Calculated properties

| Compound | Symmetry | Functional | Remark | Result | experimental value |
|---|---|---|---|---|---|
| trimagnesium diphosphide | P-3m1 | HSE06@PBE | - | calculated smallest direct gap 2.606 eV | Mg3P2 (Ia-3): band gap = 1.6 eV (approximate value) |
| hcp Cd | P63/mmc | DFT (r2SCAN) | - | volume 21.8 Å³ per atom | volume = 21.59 Å³/atom (diffraction) |
| chalcopyrite AISe | - | DFT-PBEsol | - | shear modulus (Hill average) 14.30 GPa; Young's modulus (Hill average) 39.42 GPa; elastic constant C11 65.60 GPa; elastic constant C12 48.73 GPa; elastic constant C13 48.32 GPa; elastic constant C33 64.54 GPa | - |
| zinc blende cadmium monosulfide | - | PET-OMat-S (machine-learned potential) | - | mean lattice thermal conductivity at 300 K 17.52 W/(m K); mean lattice thermal conductivity at 300 K with a single isotope of each element 18.42 W/(m K) | CdS (wurtzite, P63mc): thermal conductivity = 16 W/(m K) (298 K) |
| rhombohedral sodium azide | - | PBEsol+D3(BJ) | - | calculated smallest direct gap 4.433 eV | - |
| AgTi3 | I4/mmm | DFT-PBEsol | - | density 6.350 g/cm³; mean distance to the nearest neighbour 2.779 Å; lattice constant a 3.930 Å; lattice constant c 8.516 Å; mean distance from the Ti site to its 12 nearest neighbours 2.858 Å | - |
| NbWMo2 | Fm-3m | DFT (r2SCAN) | - | lowest optical phonon at the zone centre (negative if imaginary) 187.2 cm⁻¹; electron-phonon coupling constant λ 0.279; electrons' mean free path at 300 K 16.22 nm | - |
| spinel dimagnesium silicate | - | WC | doubtful | hole mass (harmonic mean over directions) 6.088 m_e | - |
| AlBPSb | P3m1 | HSEsol | - | calculated smallest direct gap 1.890 eV | - |
| Ti2Mo3 | R-3m | DFT (r2SCAN) | - | volume 15.7 Å³ per atom | - |
| RuNiSi2 | P4/mmm | DFT-PBEsol | - | volume 11.7 Å³ per atom | - |
| Rb3W | Fm-3m | DFT (r2SCAN) | doubtful: it includes the strain energy of another functional's geometry | energy of formation 2.08 eV per atom | - |